formula & symmetry & case & lab value & functional & cell volume per atom [A^3/atom] \\
\hline
tetragonal Pb4SnS5 & #139 & - & - & DFT-PBE & 26.7 \\
cubic Mo3Ir & #223 & +2.4% (001) biaxial strain & - & MACE-MPA-0 (machine-learned potential) & 15.6 \\
R-phase BiFeO3 & - & external pressure of 4.5 GPa & BiFeO3 (R3c) at ambient pressure: volume 12.40 Å³/atom (10 K, diffraction) & PBEsol+U & 11.7 \\
SnGe & R3m & +1% biaxial strain in the (0001) plane & - & DFT-PBEsol & 29.2 \\
rhombohedral AgHfS2 & #160 & - & - & DFT-PBE & 19.4 \\
Y3Sc2In3N8 & Cm & - & - & DFT (r2SCAN) & 13.1 \\
Ag3Cu3Bi2 & Pmm2 & +3% biaxial strain in the (001) plane & - & vdW-DF-cx & 18.4 \\
As2Se3 & C2/m & -2% uniaxial strain along [001] & unstrained As2Se3 (C2/m): volume 23.13 Å³/atom (diffraction) & PBE+D3(BJ) & 22.7 \\
hexagonal CdAg & #187 & - & CdAg (Pm-3m): volume 18.46 Å³/atom (diffraction) & DFT-PBEsol & 18.2 \\
cubic PtHg4 & #229 & - & volume 23.67 Å³/atom (diffraction) & SevenNet-0 (machine-learned potential) & 26.3 \\
tetragonal perovskite BaTiO3 & - & - & volume 12.86 Å³/atom (diffraction) & SevenNet-0 (machine-learned potential) & 13.6 \\
hcp Co & - & - & volume 11.07 Å³/atom (diffraction) & EAM (force field) & 11.1 \\
orthorhombic La11Mn4In5Ga4 & #65 & - & - & DFT-PBE & 26.8 \\
TlSe-type InGaSe2 & I4/mcm & - & - & WC & 24.5 \\
monoclinic ordered Sn0.5GeSi1.5N4 & #5 & -2.4% (001) biaxial strain & - & DFT-PBE & 10.9 \\
skutterudite-type NiSb3 & - & -1.5% (110) biaxial strain & - & MACE-MPA-0 (machine-learned potential) & 24.3 \\
Ba2ZrTiO6 & P4/mmm & +3% uniaxial strain along [110] & - & PET-OMat-S+D3(BJ) (machine-learned potential) & 14.2 \\
rhombohedral NaBiO2 & #166 & +4.5% (10-10) biaxial strain & unstrained NaBiO2 (C2/c): volume 15.60 Å³/atom (diffraction) & DFT-PBE & 16.6 \\
tetragonal LuTaO4 & #115 & - & LuTaO4 (P2/c): volume 11.92 Å³/atom (diffraction) & DFT (LDA) & 10.6 \\
rhombohedral AlInCO & #160 & external pressure of 20 GPa & - & DFT (r2SCAN) & 12.5 \\
orthorhombic Zr3GeO8 & #47 & - & Zr3GeO8 (I-42m): volume 10.91 Å³/atom (diffraction) & rigid-ion Morse (force field) & 12.0 \\
GeO & P4/nmm & - & - & r2SCAN+rVV10 & 13.6 \\
orthorhombic TaMo2ReS8 & #25 & +1% (010) biaxial strain & - & PBE+D3(BJ) & 17.8 \\
orthorhombic In5AlN6 & #25 & - & - & DFT (r2SCAN) & 14.6 \\
wurtzite GaN & P63mc & +2.4% biaxial strain in the (0001) plane & unstrained GaN (P63mc): volume 11.52 Å³/atom (diffraction) & DFT (r2SCAN) & 11.9 \\
MgCd3Zn3Se7 & R3m & +4.5% biaxial strain in the (0001) plane & - & DFT-PBEsol & 26.8 \\
orthorhombic ordered Hf0.25Ti0.75O2 & #21 & -2% (001) biaxial strain & - & PET-OMat-S (machine-learned potential) & 12.1 \\
InScZnO4 & R3m & - & - & SevenNet-l3i5 (machine-learned potential) & 13.1 \\
trigonal Ga2AlP3 & #156 & uniaxial [1-100] strain of -1.2% & - & GFN1-xTB (tight binding) & 22.0 \\
Hf2Zn & I4/mmm & - & - & DFT-PBEsol & 19.0 \\
trigonal ordered In0.5Ga0.5Se0.75Te0.25 & #156 & -2.4% (0001) biaxial strain & - & PBE+D3(BJ) & 27.3 \\
rhombohedral TiSiC2 & #160 & - & - & DFT-PBE & 11.9 \\